Benchmark for ZrGa3 (I4/mmm)

Lattice constant c. Calculations give 9.174 Å with DFT-PBE, 9.039 Å with DFT-PBEsol and 9.114 Å with DFT (r2SCAN). Experiment gives 8.729 Å (diffraction).

Volume. Calculations give 16.87 Å³/atom with OFR2, 16.91 Å³/atom with MS2, 17.9 Å³/atom with optB88-vdW, 17.04 Å³/atom with SCAN, 16.4 Å³/atom with DFT (LDA), 17.28 Å³/atom with hybrid DFT (HSE06), 17.62 Å³/atom with SevenNet-0 (machine-learned potential), 17.65 Å³/atom with PET-OMat-S (machine-learned potential), 17.16 Å³/atom with PET-MAD-S 1.6 (machine-learned potential), 17.19 Å³/atom with DFT (r2SCAN), 17.39 Å³/atom with MACE-MPA-0 (machine-learned potential), 17.61 Å³/atom with DFT-PBE, 17.66 Å³/atom with SevenNet-l3i5 (machine-learned potential) and 16.86 Å³/atom with DFT-PBEsol. Experiment gives 17.21 Å³/atom (diffraction).

Lattice constant a. Calculations give 3.917 Å with DFT-PBE, 3.864 Å with DFT-PBEsol and 3.882 Å with DFT (r2SCAN). In the lab it is 3.971 Å (diffraction).